{"formula": "TiNiGe", "sg": "P31m", "case": "neutral Ge vacancy (next to 6 Ni and 3 Ti), 27-atom cell", "xc": "DFT (PBEsol)", "N(E) within ~0.4 eV of EF [states/eV per atom]": 0.757}
{"formula": "ScV4Al8", "sg": "I4/mmm, no. 139", "xc": "DFT-LDA", "N(E) within ~0.4 eV of EF [states/eV per atom]": 0.717}
{"formula": "LaIrSbO", "sg": "P4/nmm, no. 129", "case": "(101) surface plane, 7.6 Å thick film", "xc": "TM", "vacuum work function [eV]": 3.64}
{"formula": "In3N2P", "sg": "P3m1, no. 156", "case": "neutral P vacancy (site 1 of 2), 36 atoms/cell", "xc": "DFT (PBEsol)", "N(E) within ~0.4 eV of EF [states/eV per atom]": 0.120}
{"formula": "Fe2CoNi3", "sg": "Cmmm, no. 65", "case": "(010) surface plane, 10.4 Å thick film", "xc": "hybrid DFT (HSE06)", "calculated band-gap energy [eV]": 0.00}
{"formula": "Ni3GaC", "sg": "R-3m", "xc": "PBEsol+DMFT", "largest long-lived d-shell local moment in the paramagnetic state [μ_B]": 0.058, "largest instantaneous d-shell magnetic moment [μ_B]": 1.038, "quasiparticle mass enhancement factor m*/mb": 1.226}
{"formula": "WNbS4", "sg": "P-6m2, no. 187", "case": "Re replacing Nb, 1 of 4 replaced", "xc": "rev-vdW-DF2", "ΔE_sub [eV]": 0.64}
{"formula": "Ga3VO7", "sg": "R3m, no. 160", "case": "Ti replacing Ga, 1 of 9 replaced", "xc": "DFT (r2SCAN)", "ΔE_sub [eV]": -2.95}
{"formula": "HfZr2Ni4Bi4", "sg": "Fmm2", "xc": "hybrid DFT (HSE06)", "calculated widest gap in the density of states around EF [eV]": 0.551, "calculated E_LUMO − E_HOMO [eV]": 0.551}
{"formula": "NbW3S2Se6", "sg": "Imm2, no. 44", "case": "neutral Se vacancy (site 1 of 3), pure-element reservoirs, 24-atom supercell", "xc": "r2SCAN+D3(BJ)", "defect formation energy [eV]": 2.86}
{"formula": "Y3RhGa3Si2", "sg": "P-62m, no. 189", "case": "(10-10) surface plane, 17.7 Å thick film", "xc": "r2SCAN-L", "N(E) within ~0.2 eV of EF [states/eV per atom]": 0.350}
{"formula": "TiTe4", "case": "(110)-cut slab, approximately 14 Å thick", "xc": "DFT (PBEsol)", "lattice parameter along the a axis [angstrom]": 6.676, "cell parameter along the b axis [angstrom]": 9.108, "mean nearest-neighbour (NN) spacing [angstrom]": 2.803, "thickness between the outermost atoms [angstrom]": 13.26}
{"formula": "ordered Ta0.8Nb0.2W", "sg": "P4/mmm, no. 123", "xc": "PET-MAD-S 1.6 (machine-learned potential)", "GH [GPa]": 58.11, "Hill Young's modulus EH [GPa]": 157.5, "C11 [GPa]": 247.9, "C12 [GPa]": 146.8, "C13 [GPa]": 147.4, "C33 [GPa]": 247.6}
{"formula": "TlIn3ZrTe4", "sg": "P-1", "xc": "DFT (r2SCAN)", "cell volume per atom [Å³ per atom]": 33.2}
{"formula": "CsPO2H2", "sg": "Pnma, no. 62", "case": "N replacing P, 1 of 8 replaced", "xc": "DFT (r2SCAN)", "ΔE_sub [eV]": 5.21}
{"formula": "PbCdSnS3", "sg": "P3m1, no. 156", "case": "(11-20) surface plane, 8.1 Å thick film", "xc": "MS0", "remark": "doubtful: it includes the strain energy of another functional's geometry", "surface energy σ [J m⁻²]": 0.17}
{"formula": "SrZnO2", "sg": "Pnma, no. 62", "case": "(010) surface plane, 5.0 Å thick film", "xc": "r2SCAN+D4", "calculated minimum direct energy gap [eV]": 1.491, "experiment": "SrZnO2 (Pnma): band gap 3.95 eV (nanostructure, optical absorption edge)"}
{"formula": "RbCrS2O8", "sg": "P-3, no. 147", "xc": "ωB97X", "calculated widest gap in the density of states around EF [eV]": 10.46, "calculated E_LUMO − E_HOMO [eV]": 10.46, "max. atomic spin moment ms [μ_B]": 2.823}
{"formula": "W2Cr", "sg": "Cmcm, no. 63", "xc": "DFT (r2SCAN)", "cell volume per atom [Å³ per atom]": 14.5}
{"formula": "SrGaN", "sg": "P4/nmm, no. 129", "xc": "DFT (r2SCAN)", "lattice parameter along the a axis [angstrom]": 3.809, "lattice constant c [angstrom]": 7.756, "crystallographic density Dx [g/cm³]": 5.057, "mean nearest-neighbour (NN) spacing [angstrom]": 2.105, "shortest interatomic distance [angstrom]": 1.846}
{"formula": "BaMg", "sg": "P4/mmm, no. 123", "case": "(110) surface plane, 12.2 Å thick film", "xc": "rev-vdW-DF2", "vacuum work function [eV]": 2.75}
{"formula": "MgWPt2", "sg": "P4/mmm", "xc": "MS0", "N(E) within ~0.4 eV of EF [states/eV per atom]": 0.483}
{"formula": "CuZnGaSe3", "sg": "Cm", "case": "(010) surface, 7.9 Å film", "xc": "DFT (PBEsol)", "E_vac − E_VBM [eV]": 5.16}
{"formula": "NbPd12Sn3", "sg": "P4/mmm, no. 123", "case": "Sb replacing Sn (site 2 of 2), 1 of 6 replaced", "xc": "DFT (r2SCAN)", "N(E) within ~0.4 eV of EF [states/eV per atom]": 0.394}
{"formula": "Ca2MgPd3As4", "sg": "P-4m2, no. 115", "xc": "r2SCAN+SOC", "N(E) within ~0.4 eV of EF [states/eV per atom]": 0.348}
{"formula": "Hf5NbRu4", "sg": "P4/mmm", "xc": "PET-OMAD-S (machine-learned potential)", "bulk modulus B0 [GPa]": 171}
{"formula": "KBr2", "sg": "C2/m", "case": "(010) surface, 4.9 Å film", "xc": "HSEsol", "electron affinity [eV]": 3.64}
{"formula": "FeGa", "sg": "R-3m, no. 166", "case": "Pb replacing Ga (site 1 of 3), 1 of 13 replaced", "xc": "PBEsol+DMFT", "largest long-lived d-shell local moment in the paramagnetic state [μ_B]": 2.039, "largest instantaneous d-shell magnetic moment [μ_B]": 2.437}
{"formula": "Sb4STe5", "case": "neutral Sb vacancy (site 3 of 4) in a sheet, 20-atom cell", "xc": "rev-vdW-DF2", "remark": "doubtful: the moment doesn't fit the electron count, so bands are partly filled on this k-mesh", "net spin magnetization integrated over the cell [μ_B]": 1.15, "max. atomic spin moment ms [μ_B]": 0.180}
{"formula": "CoGaGe", "sg": "F-43m, no. 216", "case": "(110) surface plane, 11.8 Å thick film", "xc": "DFT (PBEsol)", "N(E) within ~0.2 eV of EF [states/eV per atom]": 0.698}
{"formula": "LaYNi4Sn2", "sg": "P-6m2", "case": "Fe substituting for Ni (next to 1 La, 4 Ni, 3 Sn and 3 Y), 1 in 16", "xc": "DFT (PBEsol)", "ΔE_sub [eV]": 1.10}
{"formula": "Tl4InBr5", "sg": "I4/m", "case": "(100) surface, 5.2 Å film", "xc": "DFT (PBEsol)", "electron affinity [eV]": 2.88}